Simulation summary

Within HSE06, 2H-silver aluminate (-1.2% isotropic strain within the (11-20) plane) is found to have a calculated VBM–CBM gap of 3.0 eV. Measurements on unstrained AgAlO2 (orthorhombic β, Pna21) find a band gap of 2.95 eV.
hcp iron (+1% axial strain in the [1-100] direction) was studied in r2SCAN, where its calculated VBM–CBM gap equals 0.0 eV. In experiments on unstrained Fe (Im-3m), the band gap is 0 eV (a metal, no gap).
tetragonal BaHfN2 (P4/nmm) was studied in PBEsol (remark: doubtful: two programs disagree under PBEsol), where its calculated VBM–CBM gap equals 1.1 eV. In the lab, BaHfN2 (P4/nmm) shows a band gap of 2.17 eV (polycrystal, optical absorption edge).
Within HSE06, cubic TiNbZn4 (F-43m) (-4.5% isotropic strain within the (001) plane) is found to have a calculated VBM–CBM gap of 0.0 eV.
cubic Mg2RuH6 (Fm-3m) (+2% axial strain in the [111] direction) was studied in HSE06, where its calculated VBM–CBM gap equals 4.5 eV.
Within LDA, orthorhombic RuNiCu (Imm2) (at 2.5 GPa) is found to have a calculated VBM–CBM gap of 0.0 eV.
Within HSE06, In2Ga2BN5 (R3m) is found to have a calculated VBM–CBM gap of 1.3 eV.
triclinic C24H15F6O8PS8 (P-1) was studied in revM06 (remark: doubtful), where its calculated VBM–CBM gap equals 1.2 eV.
orthorhombic TaCoSe5 (Cmcm) (+2.25% axial strain in the [100] direction) was studied in HISS, where its calculated VBM–CBM gap equals 0.0 eV.
Sc3GaO6 (R3) was studied in GW (G0W0@r2SCAN), where its calculated VBM–CBM gap equals 6.6 eV.
L12 Fe3Ga (Pm-3m) (parallel spins) was studied in HSE06, where its calculated VBM–CBM gap equals 0.0 eV.
tetragonal CeAsSb (P4/nmm) was studied in LDA, where its calculated VBM–CBM gap equals 0.0 eV.
Within HSE06, rhombohedral Ag3ZrF7 (R3m) is found to have a calculated VBM–CBM gap of 3.3 eV.
Within SCAN0, monoclinic C8H8N2Se2 (C2/c) (at 3 GPa) is found to have a calculated VBM–CBM gap of 2.2 eV.
monoclinic ScVTa2O8 (P2) was studied in PBEsol, where its calculated VBM–CBM gap equals 0.0 eV.
Within vdW-DF2, LaBi (Fm-3m) is found to have a calculated VBM–CBM gap of 0.0 eV. Experimentally, it has a band gap of 0 eV (NaCl type, a metal, no gap).
Within HSE06, stannite-type Cu2HgSiTe4 (-2% axial strain in the [100] direction) is found to have a calculated VBM–CBM gap of 0.9 eV.
monoclinic C12H6N2O2S (P2_1/c) (at 2 GPa) was studied in PBE0, where its calculated VBM–CBM gap equals 3.5 eV.
Within PBE0, monoclinic LiAsO2 (lithium metaarsenite) (P2_1/m) is found to have a calculated VBM–CBM gap of 4.6 eV.
Within HSE06+D3(BJ), monoclinic C25H23NS (C2) is found to have a calculated VBM–CBM gap of 2.6 eV.
URuGa5 (P4/mmm) was studied in PBEsol+SOC, where its calculated VBM–CBM gap equals 0.0 eV.
trigonal Mg3Nb6O11 (P-3m1) was studied in GW (G0W0@r2SCAN), where its calculated VBM–CBM gap equals 1.2 eV.
Within r2SCAN+D3(BJ)-ATM, monoclinic WReS2Te2 (Cm) (at 2 GPa) is found to have a calculated VBM–CBM gap of 0.0 eV.
Within rev-vdW-DF2, LiH3O2 (C2/m) (+0.75% biaxial strain in the (001) plane) is found to have a calculated VBM–CBM gap of 4.8 eV.